When a neutral Cl vacancy (site 2 of 2) in Na3Li3Cl4I2 (P2/m) (24-atom cell) is calculated with DFT-PBE, the net spin moment of the cell is 0.933 μB and the largest spin moment on one atom is 0.312 μB.

When the (1 1 0) face of SnSiO4 (I4_1/amd) (7.0 Å thick film) is calculated with PBE+D3(BJ), the electron affinity is 6.2 eV.

When Al3Ga2InAs6 (Cm) is calculated with MACE-MPA-0+D3(BJ) (machine-learned potential), the formation energy is -0.3 eV per atom.

When a nanosheet of CdMgCl4 (C2/m) (3 layers thick) is calculated with PBE+D3(BJ), the ionization energy is 7.9 eV.

We ran PBE+D3(BJ) on iodine substituting for selenium (site 2 of 3) in ZrHf2Se6 (P-3m1) (1 out of 24) (remark: doubtful) and found that its net spin moment of the cell is 0.290 μB and its largest spin moment on one atom is 0.036 μB.

When Al4C2Si (R-3m) is calculated with DFT-PBE, the volume is 14 Å³ per atom.

When cobalt substituting for ruthenium (next to 3 Ge, 6 Ru and 4 Si) in Ru2GeSi (P2_1) (1 out of 16) is calculated with DFT-r2SCAN (remark: doubtful: the moment doesn't fit the electron count, so bands are partly filled on this k-mesh), the net spin moment of the cell is 1.328 μB and the largest spin moment on one atom is 1.341 μB.

We ran AM05+U on Li4SbVO6 (C2) and found that its largest spin moment on one atom is 1.894 μB.

We ran DFT-r2SCAN on the (1 0 0) face of monoclinic aluminium niobate (C2/m) (17.4 Å thick film) and found that its electron affinity is 4.4 eV.

We ran DFT-r2SCAN on the (001) surface of WGeSi (Cmcm) (4.6 Å film) and found that its density of states within about 0.2 eV of the Fermi level is 0.815 states/eV per atom.

When InP (P63mc) is measured, the band gap is 1.42 eV (nanostructure, 300 K, photoluminescence). We ran HSE06@PBE on WZ indium(III) phosphide and found that its calculated band gap is 1.1 eV.

We ran DFT-PBE on the (1 0 0) face of FeB-type zirconium monogermanide (7.1 Å thick film) and found that its surface energy is 2.0 J/m².